We ran PBEsol on the (001) surface of HfGeO4 (P21212) (11.0 Å film) and found that its calculated band gap is 1.87 eV.
We ran PBEsol on trigonal Cd2EuSb2 (P-3m1) (remark: doubtful) and found that its density of states within about 0.2 eV of the Fermi level is 0.513 states/eV per atom.
We ran SevenNet-0+D3(BJ) (machine-learned potential) on Si at the Ga position (site 3 of 3) in orthorhombic Ga5InP6 (Pmm2) (1-in-10 replacement) and found that its substitution energy is 0.40 eV.
We ran HISS on the (100) facet of orthorhombic Al2Fe3 (Fdd2) (6.4 Å thick film) (remark: doubtful: the cells may differ in a second way, such as a distortion that only some of them made, so their differences needn't come from the stated change) and found that its work function is 4.56 eV.
When a neutral Hf-on-Mn antisite in rhombohedral GaMn3Hf2 (R-3m) (24 atoms per supercell, pure elements as reference) is calculated with r²SCAN-L (remark: doubtful: it includes the strain energy of another functional's geometry), the formation energy is 1.54 eV.
We ran WC on the (100) surface of V8W (I4/mmm) (8.9 Å film) and found that its density of states within about 0.2 eV of the Fermi level is 1.228 states/eV per atom.
We ran PET-OMAD-S (machine-learned potential) on Sn at the Si position (next to 3 Pt and 6 Zr) in trigonal PtZrSi (P31m) (1-in-9 replacement) and found that its substitution energy is 1.60 eV.
When Hg at the Ag position in orthorhombic AgPtF4 (Fmmm) (1-in-4 replacement) is calculated with PBEsol, the substitution energy is -0.59 eV.
When hexagonal Ni3Ru5 (P-6m2) is calculated with r²SCAN, the lattice constant a is 2.659 Å and the lattice constant c is 16.39 Å.
When Ta at the Hf position in rhombohedral Al3Pd4Hf (R-3m) (1-in-4 replacement) is calculated with r²SCAN, the substitution energy is 1.41 eV.
We ran LDA on trigonal Ni3CoFe (P3m1) (remark: doubtful: it includes the strain energy of another functional's geometry) and found that its formation energy is 0.02 eV per atom.
When the (110) facet of post-perovskite SnCaO3 (12.0 Å thick film) is calculated with mBEEF (remark: doubtful: it includes the strain energy of another functional's geometry), the surface energy is 1.63 J/m².
We ran PBEsol on a neutral In vacancy in a sheet of InSb2Te4 (28 atoms per supercell, pure elements as reference) (remark: doubtful) and found that its formation energy is 0.26 eV.
In experiments on undoped CuSiO3 (dehydrated dioptase, R-3), the band gap is 3.52 eV (powder, 300 K, UV-VIS reflectance). When Sc at the Cu position in orthorhombic CuSiO3 (Pmma) (doped with 12.5% scandium) is calculated with DD-RSH-CAM (remark: not the ground state; doubtful: the moment doesn't fit the electron count, so bands are partly filled on this k-mesh), the calculated widest gap near the Fermi level is 6.027 eV, the calculated gap between filled and empty levels is 0.000 eV, the net spin moment of the cell is 6.5 μB and the largest spin moment on one atom is 0.892 μB.
When V substituting for Ti in Zr3Ti3GeSi2 (P31m) (1 in 9) is calculated with HSE06, the density of states within about 0.4 eV of the Fermi level is 0.420 states/eV per atom.
We ran HSE06 on cubic SnNi6Y12 (Im-3) and found that its density of states within about 0.4 eV of the Fermi level is 0.645 states/eV per atom.
We ran PBEsol on the (110) facet of monoclinic TlRbS (C2/m) (4.2 Å thick film) and found that its ionization energy is 3.92 eV.
When a neutral Si-on-Co antisite in ThCr2Si2-type Co2LaSi2 (I4/mmm) (25 atoms per supercell, pure elements as reference) is calculated with r²SCAN, the formation energy is 0.90 eV.
We ran PBEsol on a neutral Sc vacancy in trigonal HfSc2N3 (P-3m1) (24 atoms per supercell, pure elements as reference) and found that its formation energy is 5.55 eV.
We ran HSE06 on Mg substituting for Ni in BaNiO3 (P63mc) (1 in 6) and found that its calculated widest gap near the Fermi level is 2.278 eV, its calculated gap between filled and empty levels is 0.470 eV, its net spin moment of the cell is 2 μB and its largest spin moment on one atom is 0.250 μB.
We ran PBEsol on Ca2CoNaN (P4/mmm) and found that its volume is 18.8 Å³ per atom.
We ran GAM on a neutral Fe vacancy (next to 4 Fe, 6 Ni and 2 Pd) in orthorhombic Ni5PdFe6 (Cmmm) (calculated in a cell of 36 atoms) and found that its density of states within about 0.4 eV of the Fermi level is 0.801 states/eV per atom, its spin polarisation near the Fermi level is -66.11 % and its largest spin moment on one atom is 3.022 μB.
When bulk InAs (F-43m) is measured, the band gap is 0.36 eV. When the (001) facet of tetragonal InAs (P42/mnm) (6.5 Å thick film) is calculated with HSEsol, the calculated smallest direct gap is 0.731 eV.
We ran HSE06 on the (010) surface of CuBiO2 (C2/m) (3.6 Å film) and found that its calculated band gap is 2.82 eV.
We ran r²SCAN on Co at the Cu position in tetragonal CuBa2O4 (I4/mmm) (1-in-5 replacement) and found that its lattice constant a is 4.013 Å, its lattice constant c is 12.91 Å, its mean distance from the doped site to its 6 nearest neighbours is 1.881 Å and its change in volume per atom is 0.187 %.
When monoclinic Bi2CaBaLi2 (C2/m) is calculated with HSE06, the volume is 29.3 Å³ per atom.
We ran mBEEF on tetragonal Zr3S (I-4) and found that its density of states within about 0.4 eV of the Fermi level is 0.755 states/eV per atom.
When a neutral Hf self-interstitial in tetragonal Mn2ZrHf3 (P4/mmm) (24 atoms per supercell, pure elements as reference) is calculated with r²SCAN, the formation energy is 5.12 eV.
When tetragonal Bi4Mg2CaSrCs4 (I-42m) is calculated with PET-MAD-S 1.6 (machine-learned potential), the formation energy is -0.77 eV per atom.
When a neutral Te self-interstitial in rhombohedral Zr2NaAsTe2 (R-3m) (calculated in a cell of 24 atoms) is calculated with rev-vdW-DF2, the density of states within about 0.4 eV of the Fermi level is 0.304 states/eV per atom.
When monoclinic Cd2Pb4TeSSe4 (C2) is calculated with MS-PBEl, the volume is 28.0 Å³ per atom.
When the (0001) surface of Ca4Ag2Ga (R-3m) (8.3 Å film) is calculated with HSE06, the density of states within about 0.2 eV of the Fermi level is 0.593 states/eV per atom.